Within optPBE-vdW, Au2RuBr6 (gold ruthenium bromide) [R-3] is found to have a computed bandgap of 0.00 eV.

SnCd2STe2 [Imm2] (in the SnGe2STe2 lattice) was studied in HSE06 hybrid DFT, where its computed bandgap equals 0.00 eV.

Within HSE06 hybrid DFT, the Ca-Pd-Ag compound CaPdAg [Imma] is found to have a computed bandgap of 0.00 eV.

Within r2SCAN meta-GGA, BaPbTi2O6 (barium lead titanium oxide) [Amm2] (+2.4% [010] uniaxial strain, lateral dimensions fixed) is found to have a computed bandgap of 2.80 eV.

In5P2AsSb2 [I-4m2] was studied in HSE06 hybrid DFT, where its computed bandgap equals 0.37 eV.

Within PBEsol+DMFT, spinel MgTi2O4 (+2.4% [111] uniaxial strain, lateral dimensions fixed) is found to have a computed bandgap of 0.00 eV.

Within GW (G₀W₀@r2SCAN), RuO4 [C2/c] is found to have a computed bandgap of 4.82 eV.

Within DFT (PBEsol), plutonium(III) oxysulfide (Pu2O2S) [P-3m1] (uniaxial strain ε = +2.4% along [0001]) (remark: doubtful) is found to have a computed bandgap of 0.00 eV.

B-Ta2O5 [C2/c] (-1% biaxial strain in the (100) plane) was studied in GW (G₀W₀@HSE06), where its computed bandgap equals 5.00 eV. In the lab, unstrained Ta2O5 (Amm2) shows a band gap of 4.0 eV (powder, diffuse reflectance).

Within r2SCAN+rVV10, Hf2Sn3S4Se6 [P3m1] (biaxially strained by +1.5% in the (0001) plane) is found to have a computed bandgap of 0.87 eV.

Within TPSS, Ni5Si (nickel silicide) [P-62m] (uniaxial strain ε = +2.25% along [11-20]) is found to have a computed bandgap of 0.00 eV.

Within HSE06 hybrid DFT, PdP2 [Pa-3] is found to have a computed bandgap of 0.36 eV. As measured, PdP2 (C2/c) has a band gap of 0.65 eV.